Simulation summary

| compound | space group | expt. | method | V/N [A^3/atom] |
|---|---|---|---|---|
| WAlAuO₆ | C2/m | - | r²SCAN+rVV10 | 12.3 |
| Sr2GaOsO6 | R-3 | - | HSE06 | 11.9 |
| Fe₂AgKS₄ | Pc | - | r2SCAN | 23.2 |
| Hf₃O₄H₄ | Pmmn | - | r2SCAN | 9.0 |
| Y2CoNi | I41md | - | r2SCAN | 20.7 |
| Co₆Ta₆Si | R3̄m | - | r2SCAN | 14.3 |
| VRuLi₂O₆ | Pc | - | r2SCAN | 9.5 |
| RuCo₂Sb₄ | C2/m | - | r²SCAN+rVV10 | 18.3 |
| ZnNiAsBr | P3̄m1 | - | r²SCAN+rVV10 | 20.5 |
| hexagonal Cr₅Si₃ | P6₃/mcm | Cr5Si3 (I4/mcm): volume = 12.18 Å³/atom (diffraction) | r2SCAN | 12.5 |
| Nb3Pd4C3 | P4/nmm | - | r2SCAN | 13.1 |
| Be₂₃Fe₄B₄ | R3̄m | - | r2SCAN | 7.6 |
| Au2Si3Bi | C2/m | - | r2SCAN | 21.4 |
| TiPdO₂ | Pm | - | r²SCAN+U | 12.3 |
| D019 PtCo₃ | P6₃/mmc | - | r2SCAN | 12.0 |
| Sn₂ZnAgTa₂TiGe | P4/nmm | - | r2SCAN | 18.4 |